Y2Cu2In (Immm)
functional: DFT-PBEsol
energy of formation: -0.37 eV/atom

TaNb3RuN5 (P3m1)
functional: DFT-HSE06
density of states within about 0.2 eV of the Fermi level: 0.318 states/eV per atom

Hf2TaSe4Te2 (P3m1)
functional: r2SCAN+D3(BJ)
lowest optical phonon at the zone centre (negative if imaginary): 17.76 cm⁻¹

Ti2CuSn (P4/mmm)
functional: DFT-PBEsol
resistivity times mean free path, ρλ (mean over directions): 9.129 10⁻¹⁶ Ω m²
resistivity times mean free path, ρλ (in the basal plane): 7.964 10⁻¹⁶ Ω m²
resistivity times mean free path, ρλ (along c): 12.90 10⁻¹⁶ Ω m²
Poisson's ratio (Hill average): 0.315
longitudinal speed of sound in a polycrystal: 5.309 km/s
transverse speed of sound in a polycrystal: 2.760 km/s

CaGa2O4 (monocalcium gallate) (P21/m)
functional: MACE-MPA-0 (machine-learned potential)
volume: 11.8 Å³/atom
observed: CaGa2O4 (P21/c): volume = 13.29 Å³/atom (diffraction)

InAl2N3 (P3m1), +0.75% biaxial strain in the (10-10) plane
functional: r2SCAN+D4
theoretical band gap: 1.31 eV

PbMnBr2I2 (C2/m)
functional: r2SCAN+D3(BJ)
mean distance from the Mn site to its 6 nearest neighbours: 2.853 Å

Sr2ZnO3 (Pnma), -1% biaxial strain in the (100) plane
functional: PBE0
theoretical smallest direct gap: 5.106 eV

ordered Ta0.75Nb0.25Te2 (R-3m)
functional: r2SCAN+D3(BJ)
remark: without LO-TO splitting
top optical phonon: 245 cm-1

TaVSi (Imma)
functional: DFT-HSE06
remark: doubtful: it includes the strain energy of another functional's geometry
energy of formation: -0.59 eV/atom

Cs2NaAlF6 (Fm-3m)
functional: DFT-r2SCAN
energy of formation: -3.43 eV/atom

InGa5N6 (P31m)
functional: DFT (LDA)
volume: 11.7 Å³/atom